Computed values

Calculations on HgMn3S2Te2 (space group Cm) (on the lattice of HgZn3S2Te2) with GGA-PBEsol yield a net magnetic moment of 1.76 μB per atom. Calculations on BiO2 (space group C2/c) with GGA-PBEsol yield a mean electron effective mass of 0.61 electron masses. Calculations on Pd2Ge2TeSe (space group P21) with r²SCAN yield a density of 7.824 g/cm³, a mean distance to the nearest neighbour of 2.531 Å, a lattice constant a of 6.208 Å, a lattice constant b of 6.218 Å, a lattice constant c of 6.210 Å and a β of the conventional cell of 90.76 °. With r²SCAN, we obtain for Pb4CdTe5 (space group C2/m) (under 4.5 GPa pressure) a volume of 30.8 Å³ per atom. With HSE06+D3, we obtain for tetragonal bismuth oxide bromide a volume of 21.5 Å³ per atom. In the lab, BiOBr (P4/nmm) shows a volume of 20.64 Å³/atom (diffraction). Calculations on Ti2PdNiSi4 (space group Pm) (-3.6% [010] uniaxial strain) with GGA-PBEsol yield a computed band gap of 0.00 eV. With SevenNet-l3i5 (machine-learned potential), we obtain for Sr2NbIrO6 (space group Fm-3m) a lowest optical phonon at the zone centre (negative if imaginary) of -130.8 cm⁻¹. With GGA-PBEsol, we obtain for Mn3Ge (space group P63/mmc) (under 12 GPa pressure) a net magnetic moment of 1.01 μB per atom. When Mn3Ge (D0_22, I4/mmm) at ambient pressure is measured, the saturation moment per atom is 0.23 μB (298 K, composition Mn3.4Ge). With MACE-MPA-0 (machine-learned potential), we obtain for Zr2AlO5 (space group Cmcm) (remark: without LO-TO splitting) a highest zone-center phonon frequency of 633 cm⁻¹. With r²SCAN, we obtain for Ge5SnS5Se (space group P3m1) (at 6 GPa) a volume of 19.4 Å³ per atom. With r²SCAN, we obtain for Ta2V2Cr7FeMo4 (space group I-42m) (remark: doubtful) a density of states within about 0.4 eV of the Fermi level of 0.772 states/eV per atom, a spin polarisation near the Fermi level of -12.69 % and a largest spin moment on one atom of 2.425 μB. Calculations on CsKNa2Mg4Bi4 (space group I4mm) with HSE yield a mean electron effective mass of 0.08 electron masses.